First-principles data

Compound; Symmetry; System; Theory; Result; measured
CuVF₆; No. 148; on the lattice of CrVF6; DFT (PBEsol); largest spin moment on one atom 0.372 μB; -
manganese sulfate; No. 63; -1.2% biaxial strain in the (001) plane; DFT (PBEsol); "largest spin moment on one atom 4.078 μB; energy relative to the unstrained cell 1.437 meV/atom; mean in-plane stress, positive in tension -1.605 GPa"; unstrained MnSO4 (Cmcm): ordered moment = 4.8 μB (for Mn, 4.2 K, neutron powder diffraction)